DFT results

Crystal  Symmetry  Case  lab value  Theory  Remark  Result
antifluorite Mg2Ge  -  -  smallest direct gap 1.64 eV (antifluorite, E0 transition at k = 0, tentative assignment, electroreflectance)  PBE+rVV10L  doubtful: the gap is so narrow that the bands may be crossed or inverted  calculated smallest direct gap 0.957 eV
hexagonal Pd2Si  -  at 5 GPa  -  PBE  -  electronic DOS in a window of about ±0.2 eV centered on the Fermi energy 0.228 states/eV per atom
Zn8CdMgSe10  #156  -  -  PBE  doubtful: it includes the strain energy of another functional's geometry  formation energy per atom -0.74 eV per atom
PtGe2  #191  -  -  r2SCAN  doubtful: it includes the strain energy of another functional's geometry  total energy with respect to the Pnnm structure 723.7 meV per atom
ZrO2  P42/nmc  -  volume 11.13 Å³/atom (diffraction)  vdW-DF-cx  -  volume 11.2 Å^3/atom
K2NiF4-type Ca2GeO4  #139  at 10 GPa  -  PBEsol  -  change in cell volume -5.761 %
ordered Hf0.5Zr0.5Se2  #119  at 1.5 GPa  -  HSE06  -  calculated Eg 0.37 eV
FeNaAsO4  #62  -  -  SevenNet-0 (machine-learned potential)  not the ground state  K0 67 GPa
h-BN  #194  (0001) plane strained biaxially by +0.75%  -  r2SCAN+rVV10  -  E(ε) − E(0) 3.254 meV per atom; average in-plane normal stress (+ tensile, − compressive) 8.175 GPa
Pb2GeSe3  #156  P3m1-type order, 17% pairs of dissimilar atoms  -  PET-MAD-S 1.6 (machine-learned potential)  doubtful: the cells may differ in a second way, such as a distortion that only some of them made, so their differences needn't come from the stated change  total energy with respect to the P-3m1 configuration with 33% unlike-atom pairs 1.051 meV per atom
GaB3N2P2  P3m1  -  -  LDA  -  volume 10.0 Å^3/atom
diamond (C)  -  +3% strain applied along the [001] axis  -  r2SCAN  -  E(ε) − E(0) 16.59 meV per atom; applied uniaxial stress (σ > 0 for tension) 31.72 GPa
ZrSO5  #62  -  -  SevenNet-l3i5 (machine-learned potential)  -  volume 16.6 Å^3/atom
antiperovskite CdNi3N  -  -  -  PBE  -  formation energy per atom -0.07 eV per atom
rutile-type CaBr2  #136  -  CaBr2 (Pnnm): density 3.38 g/cm³ (298 K)  r2SCAN  -  lattice parameter along the a axis 6.813 Å; c 4.367 Å; ρ 3.275 g cm⁻³; mean nearest-neighbour (NN) spacing 2.900 Å; d_min(Ca–first shell) 2.900 Å; d_max from Ca to its first coordination shell 2.909 Å
Mn2Mg2SeTe3  #156  -  -  PBE  not the ground state  net spin moment 1.24 μB per atom